Simulation summary

DFT-r2SCAN run on intermetallic CaNi₃Al₂ (space group P4/nmm, #129) finished: volume per atom = 17 Å3/atom
DFT-r2SCAN run on CrHfNb10Te16 (space group Pm) finished: volume per atom = 27 Å3/atom
DD-RSH-CAM with spin-orbit coupling run on 1T-HfS₂ (space group P-3m1, #164) finished: calculated VBM–CBM gap = 2.1 eV; vs lab value: band gap 1.96 eV (1T octahedral layered)
DFT-r2SCAN run on Li12Al13O26 (space group P1), (101) surface finished: specific surface energy = 1.3 J/m²
DFT-r2SCAN run on Zr₉Sn₃C₈ (zirconium tin carbide) (space group R-3m, #166) finished: mass per unit volume = 6.91 g cm⁻³, energy relative to competing phases = 91 meV atom⁻¹, cohesion energy = 6.89 eV per atom, density of states at the Fermi level = 0.23 per eV per atom
DFT-HSE06 run on CuSc₂₃Se₂₄S₂₄ (space group P1, #1) finished: calculated E_gap with SO coupling = 0.52 eV
DFT-r2SCAN run on Rh2TiSn (space group Fm-3m), (110) surface finished: work function φ = 4.3 eV
RPBE run on Ca₂Hf₃O₈ (calcium hafnium oxide) (space group P-1, #2), (201) slab finished: DFT-RPBE H₂O adsorption energy = -0.75 eV
DFT-PBEsol run on TiTaAl2 (space group I4/mmm), (101) surface finished: specific surface energy = 2.3 J/m²
DFT-r2SCAN run on intermetallic Zr₁₅Co₁₃Bi₁₅ (space group R3m, #160) finished: magnetic moment per atom = 0.0 Bohr magnetons per atom
r2SCAN+rVV10 run on CuGaTeSe (space group Cc), (221) surface finished: specific surface energy = 0.6 J/m²
DFT-r2SCAN run on Co3Ni4ZnGa4 (space group P-3m1) finished: ΔHf = -0.3 eV per atom
DFT-r2SCAN run on NdErB₂N₄ (space group R32, #155) (remark: 4f moments left out) finished: magnetic moment per atom = 0.0 Bohr magnetons per atom
r2SCAN+U run on BeCo₂O₄ (beryllium cobalt oxide) (space group Pnma, #62) finished: mass per unit volume = 5.58 g cm⁻³, energy relative to competing phases = 8 meV atom⁻¹
DFT-r2SCAN run on SrPt₂As₂ (strontium platinum arsenide) (space group I4/mmm, #139), (103) slab (remark: perhaps lowered by a distortion) finished: specific surface energy = 0.4 J/m²
DFT-r2SCAN run on intermetallic Ti₃Sn(110) surface (space group Fm-3m, #225) finished: specific surface energy = 1.6 J/m²
DFT (LDA) run on ZrTaC2 (space group R-3m) finished: shear elastic modulus = 216 GPa, Young's modulus E = 522 GPa
DFT-r2SCAN run on intermetallic Li₈MgNi (space group P4mm, #99) finished: bulk modulus B0 = 18 GPa
DFT-r2SCAN run on Ba₂Nb₂O₅N (space group Pmma, #51) finished: volume per atom = 14 Å3/atom
r2SCAN+rVV10 run on Ag₂MgSiTe₄ (space group I-42m, #121) finished: hydrogenic donor binding energy = 21.8 meV, aB* of a hydrogen-like donor = 33.5 Å, static relative permittivity εr screening a point charge = 9.8
DFT-r2SCAN run on CsNdTe₂ (cesium neodymium telluride) (space group R-3m, #166) finished: ΔHf = -1.7 eV per atom
DFT-r2SCAN run on intermetallic K₂CuBi (space group Cmcm, #63) finished: ΔHf = -0.3 eV per atom
DFT-r2SCAN run on Mo₃B (molybdenum boride) (space group Cmcm, #63) finished: volume per atom = 13 Å3/atom
DFT-r2SCAN run on Ga₂BAs₃(33-1) surface (space group Cc, #9) finished: specific surface energy = 0.8 J/m²
DFT-r2SCAN run on intermetallic ScAl (space group Pbam, #55) finished: volume per atom = 19 Å3/atom
DFT-r2SCAN run on intermetallic Ni₆Ir₁₅Cu₂Au₄ (space group C2/m, #12) (remark: the magnetic order is undecided) finished: maximum local magnetic moment = 0.69 μB, saturation magnetic polarisation Js = 0.13 T, magnitude of the spin polarisation P at the Fermi energy = 17 %, energy gain of the FM state over the most stable alternative spin configuration = 0.0 meV per magnetic atom
DFT-r2SCAN run on Zr₈C₅O₄ (space group Immm, #71) finished: magnetic moment per atom = 0.0 Bohr magnetons per atom
RPBE run on SmCo2P2 (space group P4/nmm), (100) surface finished: hydrogen adsorption energy calculated with the RPBE functional = -0.67 eV, nitrogen adsorption energy calculated with the RPBE functional = 0.06 eV, RPBE adsorption energy difference E_ads(H) − E_ads(N) = -0.73 eV
DFT-r2SCAN run on intermetallic HfGaAl₂ (space group I4/mmm, #139) finished: volume per atom = 17 Å3/atom
r2SCAN+rVV10 run on Sr2YS3 (space group I4/mmm) finished: magnetic moment per atom = 0.0 Bohr magnetons per atom
r2SCAN+rVV10 run on LiCuSiS₃ (space group Cc, #9) finished: ΔHf = -0.9 eV per atom
DFT-r2SCAN run on Ti2InN (space group P63/mmc) finished: volume per atom = 14 Å3/atom